Computed values

| Compound | Space group | System | Method | Remark | Result | experiment |
|---|---|---|---|---|---|---|
| Na<sub>2</sub>PbMnBr<sub>6</sub> | R3, no. 146 | neutral Br vacancy (site 1 of 2), 30-atom cell, chemical potentials of the pure elements | r2SCAN | - | E<sub>f</sub> 3.50 eV | - |
| Pd<sub>13</sub>Al<sub>9</sub> | P-3m1, no. 164 | Sn substituting for Al (site 1 of 3), sublattice concentration 1/18 | r2SCAN | - | density of states within about 0.4 eV of the Fermi energy 0.294 states/eV per atom | - |
| M'-YTaO4 | P2/c | Se substituting for O (4-fold site), 12.5% Se | PBEsol | - | calculated maximum gap around the Fermi energy 2.912 eV; calculated E<sub>gap</sub> (HOMO-LUMO) 2.912 eV | YTaO4 (P2/c): optical gap 5.1 eV (at an unstated temperature, from absorption and luminescence, on a powder) |
| RuPt | R-3m, no. 166 | Ag substituting for Ru, sublattice concentration 1/16 | BLYP | - | density of states within about 0.4 eV of the Fermi energy 1.257 states/eV per atom | - |
| Pd<sub>3</sub>Al | Pm-3m, no. 221 | - | PBEsol+DMFT | - | largest local d moment surviving at long times in the paramagnet 0.040 μB; maximum instantaneous local moment of a d shell 0.697 μB; quasiparticle mass enhancement factor m*/m<sub>b</sub> 1.067 | - |
| In<sub>2</sub>Ga<sub>4</sub>As<sub>5</sub>Sb | Pm, no. 6 | Sn substituting for Ga (site 1 of 4), sublattice concentration 1/8 | TM | doubtful: it includes the strain energy of another functional's geometry | substitution energy 0.75 eV | - |
| Sc<sub>2</sub>TiZnN | P4/mmm, no. 123 | neutral N vacancy, 30-atom cell, chemical potentials of the pure elements | r2SCAN | - | E<sub>f</sub> 5.30 eV | - |
| (1 1 0)-oriented dimolybdenum carbide surface | Pnnm, no. 58 | film thickness 10.4 Å | HSE06 | - | density of states within about 0.2 eV of the Fermi energy 0.456 states/eV per atom | - |
| (0 0 1)-oriented Hf<sub>2</sub>RuAu<sub>6</sub> surface | C2/m, no. 12 | film thickness 18.5 Å | r2SCAN | - | E<sub>surf</sub> 1.47 J m-2 | - |
| Ni<sub>2</sub>TeSe<sub>3</sub> | R-3m, no. 166 | nanosheet, layer number N = 1 | rVV10 | - | energy of cleavage 0.55 J m-2 | - |
| (0 0 1)-oriented pyroxene SrCoGe<sub>2</sub>O<sub>6</sub> surface | - | film thickness 5.3 Å | HSE06 | - | valence band maximum below the vacuum level 6.74 eV | - |
| (0 0 1)-oriented Mg<sub>2</sub>LaY<sub>2</sub> surface | Cmcm, no. 63 | film thickness 11.0 Å | HSE06 | - | calculated E<sub>g</sub> 0.00 eV | - |
| La<sub>3</sub>Ir<sub>7</sub>Rh<sub>2</sub> | C2/m, no. 12 | Co substituting for Rh, sublattice concentration 1/6 | r²SCAN+rVV10 | - | density of states within about 0.4 eV of the Fermi energy 0.804 states/eV per atom; DOS spin polarization near E<sub>F</sub> -3.44 %; net spin magnetisation per cell 2.277 μB; max. atomic spin moment m<sub>s</sub> 1.972 μB | - |
| (0 1 0)-oriented Pt<sub>4</sub>Pd<sub>3</sub> surface | Immm, no. 71 | film thickness 7.8 Å | r²SCAN+SOC | doubtful: it includes the strain energy of another functional's geometry | E<sub>surf</sub> 1.90 J m-2 | - |
| BaPtPdAl<sub>2</sub> | Cmme, no. 67 | Sr substituting for Ba, sublattice concentration 1/6 | HISS | - | density of states within about 0.4 eV of the Fermi energy 0.458 states/eV per atom | - |
| TaSn3S8 | C2/m | sheet, 1 layer | r²SCAN+D3(BJ) | - | heat of formation -0.66 eV atom⁻¹ | - |